Simulation summary

GaAlAsSb (space group Pmm2), (100) surface, 6.3 Å film
functional: HSE06
calculated smallest direct gap: 1.071 eV

MgPb2Sn2Se5 (space group Imm2), (100) face, 8.3 Å slab
functional: r2SCAN
ionization energy: 4.60 eV

Na2MnGeO4 (space group Pc), Cu substituting for Mn, 1 in 4
functional: HSE06
remark: doubtful: the cell isn't fully relaxed
substitution energy: 3.08 eV

tetragonal YNbO4 (space group I41/a), (101) surface, 14.0 Å film
functional: HSE06
remark: doubtful: the cells may differ in a second way, such as a distortion that only some of them made, so their differences needn't come from the stated change
calculated band gap: 5.40 eV
expt.: bulk YNbO4 (C2/c): band gap = 4.1 eV (powder, absorption edge and luminescence excitation)

matlockite-type BaFCl, (100) face, 4.4 Å slab
functional: HSE06
calculated band gap: 6.74 eV

Co5Pt2Pd (space group R3m), substitutional Ni impurity at the Pt site (site 1 of 2), x_Ni = 25%
functional: PBEsol
density of states within about 0.4 eV of the Fermi level: 1.062 states/eV per atom
spin polarisation near the Fermi level: -62.70 %
net spin moment of the cell: 19.73 μB
largest spin moment on one atom: 1.909 μB

SrYPb6 (space group Fm-3m)
functional: HLE17
density of states within about 0.4 eV of the Fermi level: 0.488 states/eV per atom

wurtzite CdTe (space group P63mc), neutral Cd-on-Te antisite, 36-atom cell, Te-rich
functional: PET-OMat-S+D3(BJ) (machine-learned potential)
defect formation energy: 3.65 eV

C3NH5Br (space group P-1)
functional: HSE06+D3
volume: 10.8 Å³/atom
expt.: volume = 10.66 Å³/atom (100 K, diffraction)

ScCo (space group Pm-3m), (110) face, 6.5 Å slab
functional: r2SCAN+rVV10
largest spin moment on one atom: 1.413 μB

SbS2, Bi substituting for S (next to 1 Sb) in a sheet, 1 in 20
functional: HSE03
remark: doubtful: the cells may differ in a second way, such as a distortion that only some of them made, so their differences needn't come from the stated change
calculated widest gap near the Fermi level: 1.186 eV

AgAlO2 (space group Pna2_1)
functional: AM05
calculated widest gap near the Fermi level: 0.800 eV
calculated gap between filled and empty levels: 0.800 eV
expt.: band gap = 2.95 eV (powder)